First-principles data

According to GGA-PBEsol, AlGaN3Sc (P3m1) has a lowest optical phonon at the zone centre (negative if imaginary) of 96.51 cm⁻¹. According to SevenNet-l3i5 (machine-learned potential), LaMg7 (P4/mmm) ((001) in-plane biaxial strain of +2%, no out-of-plane cell relaxation) has a lowest optical phonon at the zone centre (negative if imaginary) of 67.03 cm⁻¹. When unstrained SeZn (cubic, F-43m) is measured, the Debye temperature is 273 K (300 K). When unstrained SeZn (zinc blende, F-43m) is measured, the Poisson's ratio is 0.28. At the GGA-PBEsol level, SeZn (F-43m) (in the unit cell of ZnS) shows a Poisson's ratio (Hill average) of 0.407, a longitudinal speed of sound in a polycrystal of 5.019 km/s, a transverse speed of sound in a polycrystal of 1.991 km/s and an elastic Debye temperature of 250.6 K. According to revPBE, AuB3Sb3 (Pm) has a density of states within about 0.2 eV of the Fermi level of 0.372 states/eV per atom. At the AM05 level, As3BiFe4Li4 (P4mm) (ferromagnetic (100) sheets with alternating magnetization) shows a volume of 15.1 Å³/atom. At the r²SCAN level, ZrN (F-43m) (on the lattice of NbN) shows a density of states within about 0.2 eV of the Fermi level of 0.295 states/eV per atom and a mean Fermi velocity of 7.480 10⁵ m/s. According to GGA-PBE, AlInN6Sc3Y (Pmm2) (remark: doubtful: it includes the strain energy of another functional's geometry) has a formation energy of -1.45 eV/atom. According to PET-OMat-S (machine-learned potential), CaGeP2 (P3m1) has a lowest optical phonon at the zone centre (negative if imaginary) of 49.98 cm⁻¹. At the SCAN level, tetragonal rutile O2Sn (+2% isotropic strain within the (001) plane) shows a lowest optical phonon at the zone centre (negative if imaginary) of 144.4 cm⁻¹. According to PET-OMAD-S (machine-learned potential), Se6TeW (R-3) has a shear modulus (Hill average) of 17.68 GPa, a Young's modulus (Hill average) of 47.14 GPa, an elastic constant C11 of 56.16 GPa, an elastic constant C12 of 32.70 GPa, an elastic constant C13 of 44.34 GPa and an elastic constant C33 of 91.48 GPa. At the EAM (force field) level, Co6TaW (P-6m2) (-2.4% isotropic strain within the (11-20) plane) shows a volume of 12.2 Å³/atom. Experimentally, LaP (Fm-3m) has a volume of 27.34 Å³/atom (diffraction). According to LDA, B1 LaP has a volume of 26.4 Å³/atom. At the LAK level, CGeSiSn (Pmm2) (under an applied pressure of 1.5 GPa) shows a density of states within about 0.2 eV of the Fermi level of 0.228 states/eV per atom and a mean Fermi velocity of 9.010 10⁵ m/s. According to GGA-PBEsol, Ti2CN (R-3m) (at 5 GPa) has a lattice constant a of 2.985 Å, a lattice constant c of 14.65 Å, a density of 5.363 g/cm³, a mean distance to the nearest neighbour of 2.111 Å, a shortest distance from Ti to its first shell of neighbours of 2.109 Å and a longest distance from Ti to its first shell of neighbours of 2.115 Å. According to BLYP, KLaO6Ti2 (Fm-3m) has an energy relative to the Pmm2 order of 54.87 meV/atom. In experiments on CdTe (wurtzite, P63mc), the band gap is 1.53 eV (nanostructure, micro-photoluminescence). At the PBE0 level, wurtzite CdTe (P63mc) (-1% biaxial strain in the (11-20) plane) shows a computed band gap of 2.17 eV. According to rev-vdW-DF2, MoReS4 (P-6m2) has a formation energy of -0.71 eV/atom. At the GGA-PBE level, K3O4RbSe (R3m) shows a density of 2.692 g/cm³, a mean distance to the nearest neighbour of 2.187 Å, a lattice constant a of 7.760 Å, a lattice constant c of 12.27 Å and a mean distance from the O site to its first shell of neighbours of 1.904 Å. According to r²SCAN, TiTaC2 (C2/m) (+0.75% uniaxial strain along [001]) has a computed band gap of 0.00 eV. According to GGA-PBEsol, InLaO4Sr (I4mm) has a hole mass (harmonic mean over directions) of 0.707 m_e. As measured, unstrained O5Ta2 (α, orthorhombic (low)) has a density of 8.3 g/cm³. At the GGA-PBE level, O5Ta2 (Pmmn) (-2.25% isotropic strain within the (100) plane) shows a lattice constant a of 3.933 Å, a lattice constant b of 12.83 Å, a lattice constant c of 3.818 Å, a density of 7.618 g/cm³, a mean distance to the nearest neighbour of 1.935 Å and a shortest distance from Ta to its first shell of neighbours of 1.898 Å. According to vdW-DF, NbWN2Cl2 (Cm) has a density of states within about 0.2 eV of the Fermi level of 0.288 states/eV per atom. According to PET-MAD-S 1.6 (machine-learned potential), PtHg3Se3Te (P4/mmm) has a volume of 23.3 Å³/atom. At the LDA level, Mo (Im-3m) shows a density of states within about 0.2 eV of the Fermi level of 0.623 states/eV per atom and a mean Fermi velocity of 8.088 10⁵ m/s. According to GGA-PBEsol, B4GaN3P2 (R3m) (+1% isotropic strain within the (0001) plane) has a volume of 9.5 Å³/atom. At the GGA-PBEsol level, berlinite (AlO4P) (P3121) shows an electron effective mass of 0.50 m_e. According to GGA-PBE, Al3InN4 (Pm) (in the unit cell of InGa3N4) has a mean distance to the nearest neighbour of 1.973 Å and a mean distance from the Al site to its 4 nearest neighbours of 1.979 Å. At the vdW-DF-C09 level, Ir3VO8 (Cmmm) (remark: doubtful: it includes the strain energy of another functional's geometry) shows a formation energy of -1.45 eV/atom. According to GGA-PBE, CdTe2Zn (P3m1) (+1.5% isotropic strain within the (0001) plane) has a hole mass (harmonic mean over directions) of 0.163 m_e, an energy relative to the unstrained cell of 2.961 meV/atom and a mean in-plane stress, positive in tension of 1.052 GPa. Experimentally, Pd2Si (P-62m) at ambient pressure has a volume of 13.94 Å³/atom (diffraction). At the rev-vdW-DF2 level, Pd2Si (P63/mmc) (under an applied pressure of 16 GPa) shows a volume of 13.3 Å³/atom. At the r²SCAN+rVV10 level, Hf2O5Se2Y2 (I4/mmm) (under an applied pressure of 4 GPa) shows an electron effective mass of 0.50 m_e. According to GGA-PBE, O5SnW (I4mm) has an electron effective mass of 1.38 m_e.